DFT results

## hexagonal RbFeCl3 [P63/mmc], (10-10) surface, 12.2 Å slab
r²SCAN results
remark: doubtful: the gap is so narrow that the bands may be crossed or inverted
theoretical energy gap: 0.0 eV

## tetragonal ScSnSe2I [I-4m2], (1 0 0) surface, 9.0 Å slab
GGA-PBE results
surface energy: 0.2 J m-2

## tetragonal LaIrSi3 [I4mm], Al_Si center (5-fold site), with 16.7% aluminum
r²SCAN results
average DOS within approximately ±0.4 eV of the Fermi level: 0.300 states/eV per atom

## cubic MgZnSc4N4F4 [F-43m]
SevenNet-0 (machine-learned potential) results
cell volume per atom: 13 Å³ per atom

## rock salt HfC [Fm-3m], (1 1 0) surface, 11.5 Å slab
GGA-PBE results
average distance from each atom to its closest neighbor: 2.263 Å
slab thickness d between the centres of the outermost atoms: 9.762 Å
min. internuclear distance: 2.180 Å

## TiSiC2 [P3m1], Al substituting for Si (site 1 of 2), 1 in 8
GGA-PBE results
remark: doubtful: the moment doesn't fit the electron count, so bands are partly filled on this k-mesh
cell spin magnetic moment: 0.678 Bohr magnetons
highest spin magnetic moment among all atomic sites: 0.034 Bohr magnetons

## Ta2O5 [Pmmn], (010) surface, 19.5 Å film
GGA-PBEsol results
average distance from each atom to its closest neighbor: 1.928 Å
slab thickness d between the centres of the outermost atoms: 17.50 Å
min. internuclear distance: 1.879 Å

## trigonal GaAl2N3 [P3m1], V_N⁰ center (site 3 of 6), simulation box of 48 atoms
GGA-PBE results
remark: doubtful
cell spin magnetic moment: 0.125 Bohr magnetons
highest spin magnetic moment among all atomic sites: 0.017 Bohr magnetons

## hexagonal TaPbS2 [P63/mmc], O_S center, with 25% oxygen
WC results
average DOS within approximately ±0.4 eV of the Fermi level: 0.305 states/eV per atom

## Y2PCl3 [P4/mmm], Si substituting for P, 1 in 4
r²SCAN results
substitution energy: 2.2 eV

## rhombohedral GaAlPAs [R3m], Si_Ga center, on 1 of 7 sublattice sites
B3LYP results
theoretical widest band gap in the vicinity of the Fermi level: 1.521 eV
highest spin magnetic moment among all atomic sites: 0.062 Bohr magnetons

## TiNbAlC [P-6m2], (11-20) surface, 6.2 Å film
GGA-PBE results
average distance from each atom to its closest neighbor: 2.232 Å
slab thickness d between the centres of the outermost atoms: 4.568 Å
min. internuclear distance: 2.018 Å

## orthorhombic SrGa2In2 [Imm2]
PET-OMat-S (machine-learned potential) results
E_form: -0.3 eV per atom

## FeB-type HfSi [Pnma], (001) surface, 7.8 Å film
PET-MAD-S 1.6 (machine-learned potential) results
surface energy: 2.4 J m-2

## GaAlAs2 [R3m]
GGA-PBE results
unit cell dimension a: 4.068 Å
c: 39.82 Å

## trigonal Ag2GaAlO4 [P-3m1], (11-20) surface, 7.4 Å slab
GGA-PBE results
E_vac − E_VBM: 5.3 eV

## monoclinic RuVO4 [P21/c]
GGA-PBEsol results
min. internuclear distance: 1.913 Å

## Mn2AlB2 MAB phase [Cmmm], (100) surface, 7.2 Å film
GGA-PBE results
total magnetic moment per atom: 0.6 μB/atom

## Ba2N [R-3m], neutral N vacancy, 36-atom cell
GGA-PBEsol results
avg. 1NN radial relaxation around the defect (+ outward, − inward): 0.152 Å
greatest distance moved by any host atom: 0.162 Å

## orthorhombic Ge5Si [Imm2], (0 1 0) surface, H-capped slab of thickness 6.0 Å
HSE06@PBE results
E_vac − E_VBM: 5.1 eV

## θ-Al2O3, (1 1 0) surface, 5.7 Å slab
GGA-PBE results
average distance from each atom to its closest neighbor: 1.776 Å
slab thickness d between the centres of the outermost atoms: 4.964 Å
min. internuclear distance: 1.719 Å

## WTe2, Ta_W center in a sheet, with 14.3% tantalum
optB86b-vdW results
electron work function: 5.0 eV

## Si2N2O, film, in (110) orientation,, around 9 angstroms thick, outermost nitrogen swapped out for phosphorus
GGA-PBE results
E_vac − E_VBM: 5.8 eV

## Ge2Si3 [R3m], As substituting for Si (site 5 of 6), 1 in 24
LDA results
theoretical energy gap between occupied and unoccupied states: 0.000 eV

## trigonal SnPtSSe3 [P3m1]
LDA results
average DOS within approximately ±0.4 eV of the Fermi level: 0.193 states/eV per atom

## Bi2InSbS2Te4, Mg_Bi center (site 2 of 2) in a sheet, on 1 of 4 sublattice sites
GGA-PBE results
remark: doubtful: it includes the strain energy of another functional's geometry
substitution energy: -0.6 eV

## tetragonal GeO2, (1 0 0) surface, 4.4 Å slab
GGA-PBE results
theoretical direct band gap: 2.787 eV
observed: bulk GeO2 (rutile, P42/mnm): band gap = 4.68 eV (10 K, optical absorption)

## cubic Sr6N2BiSb [Fm-3m]
r²SCAN results
cell volume per atom: 28 Å³ per atom

## monoclinic HgPSe3 [C2/c], two-dimensional structure, layer number N = 1
r2SCAN+rVV10 results
E_vac − E_VBM: 6.0 eV

## LiS [P-62m]
GGA-PBEsol results
theoretical density: 1.967 g/cm3
average distance from each atom to its closest neighbor: 2.363 Å
unit cell dimension a: 6.795 Å
c: 4.941 Å
Li–neighbour distance averaged over the 6 closest atoms: 2.587 Å

## rock salt InN, (0 0 1) surface, 13.9 Å slab
GGA-PBE results
remark: doubtful
electron work function: 4.2 eV

## trigonal InGaPSb [P3m1], Cd_In center, on 1 of 9 sublattice sites
GGA-PBEsol results
substitution energy: 0.0 eV